Computed values

* AuCu2VSe4 [P-42m]: PBEsol calculated energy band gap 0.5 eV
* Ge3Se4O2 [P1]: DD-r²SCANH calculated energy band gap 2.6 eV
* Hf3S2Se3Te [Cm]: r²SCAN0 calculated energy band gap 1.5 eV
* SrNiF6 [R-3]: r2SCAN calculated energy band gap 2.4 eV
* NiGe [Pmmn]: r2SCAN calculated energy band gap 0.0 eV
* Rh [I4/mmm]: HSE12 calculated energy band gap 0.0 eV [measured: Rh (Fm-3m): band gap 0 eV (a metal, no gap)]
* Ga3AlP4 [Pmm2]: HSE06 calculated energy band gap 2.3 eV
* hexagonal gallium sesquisulfide [P61], under biaxial strain of +2% in the (0001) plane, other dimensions fixed: r2SCAN calculated energy band gap 2.2 eV [measured: unstrained Ga2S3 (monoclinic, Cc): band gap 3.05 eV (single crystal, 300 K, thermoreflectance)]
* AgTlTe [Pnma]: HSE06 calculated energy band gap 1.1 eV
* AlN [F-43m], +4.5% uniaxial strain along [001]: evGW@r²SCAN calculated energy band gap 5.4 eV [measured: unstrained AlN (zinc blende, F-43m): band gap 5.34 eV (indirect)]
* YScAl2N4 [P2/m]: r2SCAN calculated energy band gap 1.0 eV
* ZnHfO3 [R3c]: vdW-DF2 calculated energy band gap 3.3 eV